Experimentally, ZnIn2S4 (P63mc) has a band gap of 2.46 eV (powder, diffuse reflectance). Within LDA, zinc indium sulfide (ZnIn2S4) [P6_3mc] is found to have a computed direct band gap of 0.189 eV.
Within PW91, strontium zirconate (SrZrO3) [R3m] (remark: doubtful: it includes the strain energy of another functional's geometry) is found to have an energy relative to the Pm-3m phase of -3.92 meV per atom.
Within HSE06@PBE, BaLiAgGeSe4 [I-4] (+3% uniaxial strain along [001]) is found to have a computed direct band gap of 1.569 eV.
AlInZn2O5 [P6_3/mmc] was studied in r²SCAN (remark: without LO-TO splitting), where its highest optical phonon frequency at Γ equals 744 cm⁻¹.
Measurements on Ni3S2 (R32) find a volume of 13.60 Å³/atom (diffraction). heazlewoodite (nickel subsulfide) was studied in LDA, where its cell volume per atom equals 12.4 Å3/atom.
Within HSE06@PBE, soda niter (sodium nitrate) (at 4 GPa) is found to have a computed direct band gap of 5.547 eV.
Within PBE+rVV10L, InScY6N8 [P2/m] (remark: doubtful: it includes the strain energy of another functional's geometry) is found to have a ΔHf of -1.57 eV/atom.
Within SevenNet-l3i5 (machine-learned potential), NbTaSrLi2O7 [Cmcm] is found to have a max. Γ phonon freq. (computed cell) of 866.3 cm⁻¹ and an energy relative to the I4mm ordering of 0.539 meV per atom.
Within PBEsol, AlNbO4 [Imm2] (+2% biaxial strain in the (001) plane) is found to have a cell volume per atom of 16.9 Å3/atom.
When Fe3Al (Fm-3m) is measured, the ordered moment is 1.5 μB (for Fe). Fe3Al [Fm-3m] was studied in MS2, where its electronic density of states near the Fermi level (within about 0.2 eV) equals 1.033 states/eV per atom, its ⟨vF⟩ equals 2.691 10⁵ m/s, its spin polarization near the Fermi level equals -55.73 % and its maximum local spin moment equals 2.338 μ_B.
Within PBEsol, AlNi4As3 [P-3m1] (P-3m1 order with 12% unlike pairs) is found to have an electronic density of states near the Fermi level (within about 0.4 eV) of 0.523 states/eV per atom and an energy relative to the P-6m2 ordering of 16.60 meV per atom.
Within LDA, NbTi3ZrN5 [I4mm] (remark: doubtful: it includes the strain energy of another functional's geometry) is found to have a ΔHf of -1.98 eV/atom.